{"formula": "AuNaO", "sg": "Cmme, #67", "xc": "DFT-r2SCAN", "remark": "without LO-TO splitting", "highest zone-center phonon [cm⁻¹]": 640}
{"formula": "Pt2Ir2SiGe3", "sg": "Pm", "xc": "MACE-MPA-0 (machine-learned potential)", "remark": "without LO-TO splitting", "highest zone-center phonon [cm⁻¹]": 349}
{"formula": "ZrHfPb2O6", "sg": "P4/mmm, #123", "xc": "SevenNet-l3i5 (machine-learned potential)", "remark": "without LO-TO splitting", "highest zone-center phonon [cm⁻¹]": 778}
{"formula": "HfLaNO2", "sg": "Pmma, #51", "xc": "MACE-MPA-0+D3(BJ) (machine-learned potential)", "remark": "without LO-TO splitting", "highest zone-center phonon [cm⁻¹]": 923}
{"formula": "AlScLa2O6", "sg": "P2_1/c, #14", "xc": "MACE-MPA-0 (machine-learned potential)", "remark": "without LO-TO splitting", "highest zone-center phonon [cm⁻¹]": 663}
{"formula": "Ag3Fe", "sg": "Pmm2, #25", "xc": "PET-OMat-S (machine-learned potential)", "remark": "without LO-TO splitting", "highest zone-center phonon [cm⁻¹]": 181}
{"formula": "NiSi", "sg": "Pmmn", "case": "-4.5% uniaxial strain along [001]", "measured": "NiSi (Pnma): highest zone-centre phonon 398 cm⁻¹ (film, Raman scattering at room temperature)", "xc": "DFT-PBEsol", "remark": "without LO-TO splitting", "highest zone-center phonon [cm⁻¹]": 496}
{"formula": "In3GaSe3S", "case": "sheet, -1.5% biaxial strain in its plane", "xc": "PET-OMAD-S (machine-learned potential)", "remark": "without LO-TO splitting", "highest zone-center phonon [cm⁻¹]": 301}
{"formula": "LiNaS2", "sg": "P3m1, #156", "xc": "PET-OMat-S (machine-learned potential)", "remark": "without LO-TO splitting", "highest zone-center phonon [cm⁻¹]": 450}
{"formula": "B2 VRu", "sg": "Pm-3m", "case": "-1% biaxial strain in the (001) plane", "xc": "DFT-PBE", "remark": "without LO-TO splitting", "highest zone-center phonon [cm⁻¹]": 84}
{"formula": "ZnCdSeTe", "sg": "P3m1, #156", "case": "ε_[1-100] = -4.5%, uniaxial", "xc": "PET-MAD-S 1.6 (machine-learned potential)", "remark": "without LO-TO splitting", "highest zone-center phonon [cm⁻¹]": 205}
{"formula": "AlIn2AsSb2", "sg": "P3m1, #156", "case": "(0001) in-plane biaxial strain of +1%", "xc": "DFT-PBEsol", "remark": "without LO-TO splitting", "highest zone-center phonon [cm⁻¹]": 309}